First-principles data

We ran HSE06 on orthorhombic CdHg2ZnTeS3 (Amm2) (+2.25% shear deformation between [010] and [001]) and found that its theoretical lowest direct bandgap is 0.900 eV, its strain energy is 1.260 meV/atom and its τ_shear is 0.664 GPa.
We ran HSE06 on hexagonal tungsten disilicide (P6222) and found that its theoretical lowest direct bandgap is 1.168 eV.
We ran r²SCAN+D3(BJ)-ATM on trigonal MgHg2Zn3S6 (P3m1) and found that its theoretical lowest direct bandgap is 1.258 eV.
When trigonal NaIrS2 (P-3m1) is calculated with HSE06, the theoretical lowest direct bandgap is 2.390 eV.
We ran SG4 on Ca3SeC3 (P-6m2) (-0.75% uniaxial strain along [0001]) and found that its theoretical lowest direct bandgap is 1.901 eV.
When chalcopyrite copper gallium telluride is calculated with HSE06, the theoretical lowest direct bandgap is 1.326 eV. In the lab, it shows a band gap of 1.2 eV.
When AgZn2InO4 (I-42m) (-1% uniaxial strain along [110]) is calculated with r²SCANh, the theoretical lowest direct bandgap is 0.888 eV, the strain energy is 0.340 meV/atom and the uniaxial stress (+ tensile, − compressive) is -0.792 GPa.
We ran LDA on tetragonal MgZn2S3 (I-4m2) (+0.75% shear deformation between [001] and [110]) and found that its theoretical lowest direct bandgap is 2.214 eV.
We ran r²SCAN0 on orthorhombic Zn3MoN4 (Pmn21) ((001) in-plane biaxial strain of -2%) and found that its theoretical lowest direct bandgap is 4.531 eV.
We ran HSE06+D3(BJ) on orthorhombic boron monoselenide (BSe) (Fmm2) and found that its theoretical lowest direct bandgap is 3.990 eV.
We ran GW (G0W0@HSE06) on monoclinic Cu2CdIn2Se3S2 (Cm) and found that its theoretical lowest direct bandgap is 0.773 eV.
We ran rVV10 on Cu2SnCl6 (R3) (-1.5% biaxial strain in the (0001) plane) and found that its theoretical lowest direct bandgap is 0.352 eV.
When MgO2 (Pa-3) is calculated with TPSS, the theoretical lowest direct bandgap is 4.324 eV. Measurements on MgO2 (Pa-3) find an optical gap of 4.41 eV (nanostructure, UV-Vis absorption).
When monoclinic Cs2Ga2As2O (C2/m) (+2.25% shear deformation between [100] and [010]) is calculated with r2SCAN, the theoretical lowest direct bandgap is 1.411 eV.
When tetragonal Cs2CaH4 (I4/mmm) is calculated with AM05, the theoretical lowest direct bandgap is 2.933 eV.
We ran HSE06 on Hf2SnPtSe8 (P3m1) and found that its theoretical lowest direct bandgap is 1.679 eV.
When rhombohedral Ba3Bi4O9 (R32) is calculated with HSE06, the theoretical lowest direct bandgap is 2.414 eV.
We ran TPSSh on tetragonal B2NP (P-4m2) (at a pressure of 2 GPa) and found that its theoretical lowest direct bandgap is 1.095 eV.
When β-gallium(II) sulfide (P63/mmc) is calculated with HSE06+D3(BJ), the theoretical lowest direct bandgap is 2.680 eV. As measured, GaS (P63/mmc) has a smallest direct gap of 3.1 eV (hexagonal layered).
We ran r²SCANh on SrCaSb (I4/mmm) (at 4 GPa) (remark: doubtful) and found that its theoretical lowest direct bandgap is 0.622 eV.
We ran AM05 on trigonal K3ScNb2O8 (P-3m1) and found that its theoretical lowest direct bandgap is 3.938 eV.
We ran PBEsol on chalcopyrite zinc tin arsenide (I-42d) (at a pressure of 2 GPa) (remark: doubtful: the gap is so narrow that the bands may be crossed or inverted) and found that its theoretical lowest direct bandgap is 0.021 eV. In the lab, ZnSnAs2 (I-42d) at ambient pressure shows a band gap of 0.7 eV.
When tetragonal ordered Mg0.4Zn0.6O (I-4m2) (at a pressure of 1.5 GPa) is calculated with r²SCAN0, the theoretical lowest direct bandgap is 4.202 eV. When Mg0.4Zn0.6O (alloy, wurtzite, P63mc) is measured, the optical gap is 4.35 eV (film, 298 K, direct-gap plot, excitonic edge, barrier layer, optical transmittance).
When CaHfN2 (I-42d) is calculated with MS-B86bl, the theoretical lowest direct bandgap is 2.897 eV.